Computed values

Mn2NiIn3 in P4/mmm
functional: LDA
total magnetic moment per atom: 0.9 μB per atom

Mn2C in I4/mcm, on the lattice of Mn2B
functional: r2SCAN
total magnetic moment per atom: 1.3 μB per atom

LuMn2Sn2 in I4/mmm
functional: SCAN+rVV10
remark: not the ground state
total magnetic moment per atom: 1.5 μB per atom

FeCo3Pt in P21/m
functional: mBEEF
total magnetic moment per atom: 1.8 μB per atom

BaSrYFeO6 in F-43m
functional: r2SCAN
total magnetic moment per atom: 0.3 μB per atom

Pd3Mn7 in C2/m
functional: HSE06
total magnetic moment per atom: 2.9 μB per atom

KNp2Te6 in Immm
functional: PBEsol
total magnetic moment per atom: 0.7 μB per atom

BaSrCrSnO6 in F-43m, biaxial ε∥ = +3%, (001) plane
functional: PBEsol
total magnetic moment per atom: 0.2 μB per atom

Mg4CeNdSi4 in I4/mmm
functional: HSE06
total magnetic moment per atom: 0.4 μB per atom

MnFe5Tl4 in P4/mmm
functional: WC
total magnetic moment per atom: 1.3 μB per atom

MnIr2Al3 in P4/mmm, biaxial ε∥ = -3.6%, (110) plane
functional: vdW-DF-cx
total magnetic moment per atom: 0.2 μB per atom

FeWO4Cl in Pmmn, spins parallel
functional: LDA+U
total magnetic moment per atom: 0.7 μB per atom

LaMnSi2 in Cmcm
functional: PBEsol
total magnetic moment per atom: 0.5 μB per atom
experimental value: saturation moment per atom 0.45 μB (powder, 4.2 K, magnetisation extrapolated to infinite field)

Co2Ni3 in I4/mmm, fixed Rh2Ni3 cell
functional: MN15-L
total magnetic moment per atom: 1.3 μB per atom

Co2BO3F in R-3c
functional: HSE06
remark: not the ground state
total magnetic moment per atom: 0.9 μB per atom

SrCrF4 in I4/mcm, ferromagnetically ordered
functional: TASK
total magnetic moment per atom: 0.7 μB per atom